Calculated properties

- titanium vanadium manganese sulfide TiVMn2S8 (space group P-1): rVV10 (remark: doubtful) net magnetic moment 0.41 μB per atom
- Co-Pt compound CoPt (space group P4/nmm), (1 1 0)-oriented surface, 7.6 Å film: r²SCAN net magnetic moment 1.19 μB per atom
- manganese selenide MnSe (space group P63mc), (10-10)-oriented surface, 14.3 Å film: PBEsol+U (remark: not the ground state) net magnetic moment 2.50 μB per atom
- Re-Fe-Al-Ga compound Re3Fe3AlGa (space group Fmmm): r²SCAN net magnetic moment 1.00 μB per atom
- Cr-Zn compound CrZn4 (space group I4/m), (1 1 0)-oriented surface, 8.4 Å film: GGA-PBEsol net magnetic moment 0.65 μB per atom
- KIrF6 (space group R-3m), (11-20) surface, 11.4 Å film: r²SCAN net magnetic moment 0.25 μB per atom
- inverse Heusler Fe2CoGe: HSE06 net magnetic moment 1.67 μB per atom [experimental value: saturation moment per atom = 1.25 μB (polycrystal, 5 K, SQUID magnetometry at 5 T)]
- MgFeF4 (space group C2/c), (001) surface, 7.1 Å film: r2SCAN+rVV10 net magnetic moment 0.67 μB per atom
- Pd-Ni compound PdNi2 (space group Immm): r²SCAN net magnetic moment 0.63 μB per atom
- calcium copper phosphide CaCuP2, (100) thin film, about 10 Å thick (on the ordered crystal's own axes), with Y for the outermost Ca: HSE06 net magnetic moment 0.01 μB per atom
- vanadium tin sulfide VSnS4 (space group P21/c), (0 0 1)-oriented surface, 9.3 Å film: r²SCAN net magnetic moment 0.28 μB per atom
- Li1 O6 Si2 Ti1 (space group C2/c): HSE12 net magnetic moment 0.10 μB per atom
- Rh-Cu-Ni compound Rh3Cu3Ni2 (space group Amm2): LDA (remark: doubtful) net magnetic moment 0.00 μB per atom
- Fe3Co2Ni7 (space group C2), (001) surface, 18.1 Å film: GGA-PBEsol net magnetic moment 1.31 μB per atom
- Fe-Pt-Ni compound FePt2Ni (space group I-4m2), (1 0 0)-oriented surface, 9.3 Å film: r2SCAN+rVV10 net magnetic moment 1.24 μB per atom
- Mn-Fe-Al compound MnFeAl2 (space group I-4m2), (1 0 0)-oriented surface, 7.2 Å film: GGA-PBEsol net magnetic moment 1.29 μB per atom